Computed values

[rVV10] Sn2TiTe6 [P-3m1]: bulk modulus = 32 GPa
[EAM (force field)] TiAu5 [Cmmm], P = 15 GPa (remark: without LO-TO splitting): highest optical phonon frequency at Γ = 232 cm^-1
[DFT-PBEsol] CuAlSe2 (copper aluminum diselenide) [P6_3/mmc] (remark: without LO-TO splitting): highest optical phonon frequency at Γ = 389 cm^-1
[DFT-HSE06] Sr3GeO5 [P-43m]: calculated energy band gap = 3.86 eV
[HISS] AgAlO2 [I-42d]: volume per atom = 12.6 Å³ per atom; vs experimental value: AgAlO2 (P63/mmc): volume = 11.09 Å³/atom (diffraction)
[r²SCAN+D3(BJ)] P2Se [P2_1/m]: directionally averaged hole effective mass (harmonic mean) = 0.373 mₑ
[rVV10] CB4Cl6O [R3m]: lowest optical-branch frequency at the BZ center (negative for an imaginary mode) = 32.56 cm^-1
[r²SCAN+D3(BJ)] K2YInO4 [P2/m]: average electron effective mass = 0.36 mₑ
[SG4] NbTiSi2 [Amm2]: formation energy per atom = -0.82 eV atom⁻¹
[DFT-HSE06] PdNiSn4 [P4/mmm], P = 4 GPa (remark: without LO-TO splitting): highest optical phonon frequency at Γ = 190 cm^-1
[SevenNet-l3i5 (machine-learned potential)] Mg4Pt2GaGe [P-6m2]: formation energy per atom = -0.61 eV atom⁻¹
[DFT-r2SCAN] ScAu5 [P4/mmm], on the lattice of YAu5: (ρλ)_c = 12.78 10⁻¹⁶ Ω m²